DFT results

Task: estimate the PBE result for the (110) surface of Fe3Ni2 [C2/m] (3.7 Å film).
Answer: average DOS within approximately ±0.2 eV of the Fermi level 1.027 states/eV per atom, DOS spin polarization near E_F -67.93 % and maximum site-projected spin moment 2.911 μB

Task: estimate the MS2 result for a slab cut parallel to the (112̄0) plane of TiO (about 8 Å thick, with Sn for the outermost Ti).
Answer: E_vac − E_F 3.85 eV

Q: What does r2SCAN give for a neutral N vacancy (site 4 of 4) in Ge3Si3N8 [C2] (28-atom cell, from the pure elements) (remark: doubtful)?
A: The E_f is 4.67 eV.

Q: What does PBE give for I on the Te site (I(Te)) in NaAuTe [No. 194] (1 in 8) (remark: doubtful: it includes the strain energy of another functional's geometry)?
A: The ΔE_sub is 0.24 eV.

Task: estimate the PBEsol result for rutile-type IrO₂.
Answer: unit-cell parameter a 4.485 angstrom and unit-cell parameter c 3.165 angstrom
Experiment gives IrO2 (P42/mnm) a = 4.49, c = 3.14 Å (rutile).

Task: estimate the LDA result for BaSnS₂(010) [No. 14] (5.9 Å film).
Answer: γ_surf 0.29 J/m2

Task: estimate the PBEsol result for MgAgAs-type ScAuSn(110) (11.3 Å film).
Answer: γ_surf 1.47 J/m2

Task: estimate the HSE06@PBE result for GaAlO₃ [No. 9].
Answer: computed bandgap energy 5.23 eV
When GaAlO3 (alloy, R-3c) is measured, the band gap is 6.45 eV (film, XPS energy-loss onset).

Q: What does HSE06@PBE give for the (100) surface of beta-Ga2O3 [C2/m] (6.1 Å film)?
A: The computed E_g^dir is 3.691 eV.
Experiment gives bulk Ga2O3 (β, C2/m) a smallest direct gap of 4.9 eV (ARPES).

Q: What does PBEsol give for cubic antiperovskite Ca₃NSb?
A: The computed bandgap energy is 0.32 eV.

Task: estimate the MACE-MPA-0 (machine-learned potential) result for tetragonal TlInTe₂.
Answer: c44 10.10 GPa, Poisson's ratio (Voigt–Reuss–Hill average) 0.294, aggregate compressional wave velocity V_P 2.247 km/s, v_t (polycrystal) 1.214 km/s and Debye temperature from elastic wave velocities 123.3 K
In experiments on it, the Debye temperature is 148 K (TlSe type).

Q: What does PET-OMat-S (machine-learned potential) give for MnCoAl₂ [No. 123]?
A: The average volume per atom is 12.2 A^3/atom.

Task: estimate the PW91 result for zinc-blende Si₀.₅Ge₀.₅(110) (5.9 Å film, hydrogen-capped).
Answer: computed bandgap energy 1.54 eV
In the lab, Si0.5Ge0.5 (alloy, amorphous) shows an optical gap of 1.43 eV (film, hydrogenated a-Si,Ge:H, about 50 at.% Ge, magnetron sputtered, Tauc plot).

Q: What does LDA give for LiBGeO₄(100) [No. 82] (6.8 Å film)?
A: The valence band maximum below the vacuum level is 7.47 eV.

Task: estimate the PET-OMat-S (machine-learned potential) result for a two-dimensional crystal of Cr₃CoS₄Br₄.
Answer: ΔE_mix vs. isostructural 2D CrSBr and 2D CoSBr 24.54 meV atom⁻¹

Q: What does r2SCAN give for cubic CsPbCl3 [Pm-3m]?
A: The E_form is -1.75 eV/atom.

Q: What does rev-vdW-DF2 give for ordered WTe₁.₅Se₀.₅ [No. 156]?
A: The mixing energy relative to WTe₂ and WSe₂ in the P63/mmc structure is 23.97 meV atom⁻¹.

Q: What does vdW-DF-C09 give for Sb on the Mg site (Sb(Mg)) in ordered Mg₀.₅Zn₀.₅Se [No. 186] (12.5% Sb) (remark: doubtful: the moment doesn't fit the electron count, so bands are partly filled on this k-mesh)?
A: The net μ_spin per cell is 0.889 μB and the maximum site-projected spin moment is 0.492 μB.

Task: estimate the r2SCAN result for F on the O site (F(O)) in scrutinyite-type SnO₂ (3.12% F).
Answer: unit-cell parameter a 4.754 angstrom, unit-cell edge length b 5.771 angstrom, unit-cell parameter c 5.268 angstrom, average nearest-neighbor distance at the 3-coordinate dopant site 2.228 angstrom and ΔV/V (per-atom volumes) 1.534 %

Task: estimate the GFN1-xTB (tight binding) result for 3R-NbS₂ [No. 160].
Answer: average DOS within approximately ±0.4 eV of the Fermi level 0.970 states/eV per atom

Task: estimate the HSE06+D3(BJ) result for a sheet of CdH2O2.
Answer: computed largest spacing between adjacent energy levels near the Fermi level 3.843 eV and computed highest occupied to lowest unoccupied eigenvalue gap 3.843 eV

Task: estimate the r2SCAN result for GeSi₂N₄(010) [No. 11] (7.4 Å film).
Answer: E_vac − E_CBM 4.66 eV

Q: What does LDA give for Ta2Nb5WC2N6 [I4mm]?
A: The E_form is -1.08 eV/atom.

Task: estimate the SevenNet-0 (machine-learned potential) result for MgZnGe₂O₆ [No. 8].
Answer: average volume per atom 11.3 A^3/atom

Q: What does r2SCAN give for CsRbSb₂O₆ [No. 225] (remark: doubtful)?
A: The average DOS within approximately ±0.4 eV of the Fermi level is 0.123 states/eV per atom.

Q: What does PBEsol give for W substituting for Ti in HfTiC2 [P4/mmm] (1 in 8)?
A: The unit-cell parameter a is 3.163 angstrom, the unit-cell parameter c is 4.454 angstrom, the average nearest-neighbor distance at the 6-coordinate dopant site is 2.209 angstrom and the ΔV/V (per-atom volumes) is -0.189 %.

Task: estimate the r²SCAN+D3(BJ) result for ordered MoS₁.₅Se₀.₅ [No. 11] (remark: doubtful).
Answer: m_e* 0.63 m_e

Task: estimate the LDA result for Pt₃S₂Se₄(010) [No. 8] (5.6 Å film).
Answer: E_vac − E_F 5.65 eV

Task: estimate the r2SCAN result for Se substituting for Sb in Ga4Sb3P [P-43m] (8.33% Se).
Answer: unit-cell parameter a 5.956 angstrom, average nearest-neighbor distance at the 4-coordinate dopant site 2.593 angstrom and ΔV/V (per-atom volumes) -0.333 %

Task: estimate the PBE result for a slab cut parallel to the (100) plane of BaMgGe (about 12 Å thick) (remark: doubtful).
Answer: average DOS within approximately ±0.2 eV of the Fermi level 0.279 states/eV per atom

Q: What does PBE give for MgPbO₂(100) [No. 129] (8.0 Å film)?
A: The average nearest-neighbor distance ⟨d_NN⟩ is 2.071 angstrom, the film thickness t from the outermost nuclear positions is 7.102 angstrom and the minimum atomic pair distance r_min is 1.866 angstrom.

Q: What does PBE+D3(BJ) give for Cl on the S site (Cl(S)) (site 2 of 3) in NbWS₃Te [No. 156] (1 in 12)?
A: The ΔE_sub is -0.48 eV.